With HSE06@PBE, we obtain for GaAl4B3As8 [Cm] a calculated minimum direct energy gap of 1.218 eV.
Calculations on AlAu6La2 [P-3m1, #164] with HSE06 yield an atomic volume of 21.8 A^3/atom.
With SCAN, we obtain for TaLaN2O [Fmmm, #69] a directional harmonic mean hole mass ⟨1/m_h*⟩⁻¹ of 0.306 m_0.
Calculations on Nb2ZrHfO8 [Cm, #8] with SevenNet-0 (machine-learned potential) yield an atomic volume of 13.7 A^3/atom.
With HSE06+D3, we obtain for HfZr3Se12 [Cm] (-3% uniaxial strain along [010]) a calculated bandgap of 0.86 eV.
With SOGGA, we obtain for CoPt7 [I4/mmm] (+0.8% biaxial strain in the (001) plane) a total magnetic moment per atom of 0.45 μB per atom.
Calculations on FeCo3Pd [P-1] (+0.5% uniaxial strain along [010]) with EAM (force field) yield an atomic volume of 12.1 A^3/atom.
With PBEsol, we obtain for Mn2CaP2 [I4/mmm, #139] an electronic density of states near the Fermi level (within about 0.2 eV) of 0.718 states/eV per atom, a spin polarisation in the vicinity of the Fermi level of -39.18 %, a maximum spin magnetic moment on a single atom of 1.063 μ_B, a MAE (positive for easy axis) of 0.050 meV per atom, a MAE density (easy axis if positive) of 0.555 MJ/m³ and an orbital moment m_orb of the most strongly magnetic element of 0.011 μ_B. In experiments on Mn2CaP2 (P-3m1), the ordered moment is 4.2 μB (single crystal, for Mn, 6 K, single-crystal neutron diffraction).
With r2SCAN, we obtain for Ni6Pt2Co [C2/m, #12] a total magnetic moment per atom of 0.80 μB per atom.
Calculations on NiSrO3 [P63mc, #186] with LDA (remark: doubtful: it includes the strain energy of another functional's geometry) yield a formation enthalpy of -1.99 eV/atom.
With HSE06, we obtain for CuAg4Cl5 [R3m, #160] ((0001)-plane biaxial strain: +2.4%, cell clamped out of plane) a calculated minimum direct energy gap of 2.082 eV, a strain-induced change in total energy of 4.874 meV per atom and a mean in-plane stress (negative in compression) of 1.312 GPa.
Calculations on In6Rh4Ti3Sc3 [Amm2, #38] with GAM yield an electronic density of states near the Fermi level (within about 0.4 eV) of 0.743 states/eV per atom.
Calculations on HgCoC4N4Se4 [I-4] with r2SCAN (remark: doubtful: it relaxed to a cell whose proportions differ from the given one's by over 8%) yield an atomic volume of 22.1 A^3/atom. When HgCoC4N4Se4 (I-4) is measured, the volume is 21.00 Å³/atom (213 K, diffraction).
Calculations on ZnPdCo2Sc4 [R-3m, #166] (FM) with PBEsol yield a cell length a of 4.493 Å, a lattice parameter c of 22.10 Å, a density ρ of 6.053 g cm⁻³ and an average nearest-neighbor distance of 2.750 Å.
Calculations on SnPbSe3 [P4/mbm, #127] with AM05 yield a formation enthalpy of -0.25 eV/atom.
With SOGGA, we obtain for Ag4AuPdLa2 [P1, #1] (P1 ordered phase, 33% dissimilar pairs) an electronic density of states near the Fermi level (within about 0.4 eV) of 0.419 states/eV per atom.
With r2SCAN, we obtain for eta2-AlCu [C2/m] (+1.5% biaxial strain in the (001) plane) an electronic density of states near the Fermi level (within about 0.2 eV) of 0.197 states/eV per atom, a strain-induced change in total energy of 4.279 meV per atom and a mean in-plane stress (negative in compression) of 3.501 GPa.
Calculations on zinc blende BeSe [F-43m, #216] (ε_biax = -2% in the (111) plane) with HSE06 yield a calculated minimum direct energy gap of 5.407 eV, a directional harmonic mean hole mass ⟨1/m_h*⟩⁻¹ of 0.348 m_0, a strain-induced change in total energy of 8.973 meV per atom and a mean in-plane stress (negative in compression) of -4.270 GPa. As measured, unstrained BeSe (zincblende, F-43m) has a smallest direct gap of 5.5 eV (direct gap at zone centre).
With MS2, we obtain for GaBiO3 [P4mm, #99] a calculated minimum direct energy gap of 2.774 eV.
Calculations on KLiNb2S6 [R3] with r²SCAN-L yield a calculated minimum direct energy gap of 1.491 eV.
Calculations on NbCs2Br4I2 [I4/mmm, #139] with r2SCAN yield a cell length a of 7.945 Å, a lattice parameter c of 11.04 Å, a density ρ of 4.442 g cm⁻³ and an average nearest-neighbor distance of 2.934 Å.
Calculations on NpSbTe [P4/nmm, #129] with PBEsol yield a formation enthalpy of -0.44 eV/atom.
With BLYP, we obtain for Hf2LiCl6 [P-31m, #162] a calculated bandgap of 0.00 eV.
Calculations on MnNi5Cu6 [Immm] (at 6 GPa) with MACE-MPA-0 (machine-learned potential) yield an atomic volume of 11.3 A^3/atom.
Calculations on Fe2Ru9Pd [P4/mmm] with PET-OMat-S (machine-learned potential) (remark: without LO-TO splitting) yield a highest phonon wavenumber at q = 0 (without LO–TO splitting) of 233 cm-1.
With PET-OMat-S (machine-learned potential), we obtain for Sc2Hf2Pd9Pt3 [C2/m] (remark: without LO-TO splitting) a highest phonon wavenumber at q = 0 (without LO–TO splitting) of 216 cm-1.
With HSE06, we obtain for Sc2YLa3O9 [P3m1, #156] a density ρ of 5.803 g cm⁻³, an average nearest-neighbor distance of 2.248 Å, a cell length a of 3.729 Å, a lattice parameter c of 17.57 Å and a mean Sc-site bond distance (CN = 4) of 2.137 Å.
With HSE06+BSE, we obtain for Al2Mg3SiO8 [Cm, #8] a n_BSE(589 nm) of 1.785.
With evGW0@r²SCAN, we obtain for B4BiAsSb2 [Amm2, #38] (ε_biax = +0.8% in the (001) plane) a lowest photon energy hν with α ≥ 10 μm⁻¹ of 3.006 eV, a reflectivity at 589 nm of 31.94 %, a real part of the complex refractive index at 589 nm of 3.598, an extinction coefficient at 589 nm of 0.064, a real part of the complex refractive index at 193 nm of 2.181 and an extinction coefficient at 193 nm of 3.171.
Calculations on Ba3SSe2 [Immm] (+1.5% shear strain between [001] and [100]) with PET-OMAD-S (machine-learned potential) yield a strain-induced change in total energy of 0.912 meV per atom and a shear stress τ of 0.578 GPa.
Calculations on BiCdTl3 [P21/m, #11] with AM05 (remark: doubtful) yield an electronic density of states near the Fermi level (within about 0.2 eV) of 0.379 states/eV per atom.
With MACE-MPA-0 (machine-learned potential), we obtain for Ta4RhSn [I422] a bulk elastic modulus of 225 GPa.